fluorite ZrO$_2$ (at 12 GPa) was studied in PET-OMAD-S (machine-learned potential) (remark: without LO-TO splitting), where its top optical phonon equals 601 cm-1. Experiment gives ZrO2 (monoclinic, P21/c) at ambient pressure a highest zone-centre phonon of 757 cm⁻¹ (highest Raman-active mode, Raman spectroscopy).
FePd (Pm$\bar{3}$m) was studied in DFT (PBEsol) (remark: not the ground state; without LO-TO splitting), where its top optical phonon equals 185 cm-1.
Within DFT (PBE), LiH (Fm-3m) (remark: without LO-TO splitting) is found to have a top optical phonon of 590 cm-1. As measured, it has a highest zone-centre phonon of 592 cm⁻¹ (zone-centre TO phonon).
SiGe$_2$C (P$\bar{4}$m2) (+1% uniaxial strain along [100]) was studied in GFN1-xTB (tight binding) (remark: without LO-TO splitting), where its top optical phonon equals 453 cm-1.
Within rigid-ion Morse (force field), BaSr$_2$Zr$_3$O$_9$ (P4/mmm) (remark: without LO-TO splitting) is found to have a top optical phonon of 879 cm-1.
Within GFN1-xTB (tight binding), rhombohedral graphite (C) (R$\bar{3}$m) (+0.75% biaxial strain in the (0001) plane) (remark: without LO-TO splitting) is found to have a top optical phonon of 1452 cm-1. When unstrained C (diamond, Fd-3m) is measured, the highest zone-centre phonon is 1332.3 cm⁻¹ (triply degenerate, only first-order mode, Raman).
Cd$_2$SSe (P3m1) (+0.75% uniaxial strain along [0001]) was studied in DFT (PBE) (remark: without LO-TO splitting), where its top optical phonon equals 246 cm-1.
CuAg$_2$TeS$_3$I (Cm) was studied in SevenNet-0+D3(BJ) (machine-learned potential) (remark: without LO-TO splitting), where its top optical phonon equals 317 cm-1.
Within DFT (PBEsol), HfNbC$_2$ (P4/mmm) (+3% biaxial strain in the (001) plane) (remark: without LO-TO splitting) is found to have a top optical phonon of 650 cm-1.
Within PET-OMat-S (machine-learned potential), YInAlN$_3$ (P3m1) (remark: without LO-TO splitting) is found to have a top optical phonon of 611 cm-1.
WMoS$_2$Se$_2$ (Pm) (-1.5% biaxial strain in the (001) plane) was studied in PBE+D3(BJ) (remark: without LO-TO splitting), where its top optical phonon equals 435 cm-1.
Ga5P4As (R3m) was studied in SevenNet-l3i5 (machine-learned potential) (remark: without LO-TO splitting), where its top optical phonon equals 341 cm-1.
Within PET-OMat-S (machine-learned potential), Nb3Ag (Pm-3m) (on the lattice of Zr3Ag) (remark: without LO-TO splitting) is found to have a top optical phonon of 131 cm-1.
Within DFT (PBEsol), CdZn$_3$S$_4$ (P3m1) (remark: without LO-TO splitting) is found to have a top optical phonon of 342 cm-1.
Within PET-OMAD-S (machine-learned potential), Cd$_2$HgS$_3$ (P3m1) (remark: without LO-TO splitting) is found to have a top optical phonon of 288 cm-1.
Within DFT (PBE), SnGeS2 (P4/mmm) (remark: without LO-TO splitting) is found to have a top optical phonon of 155 cm-1.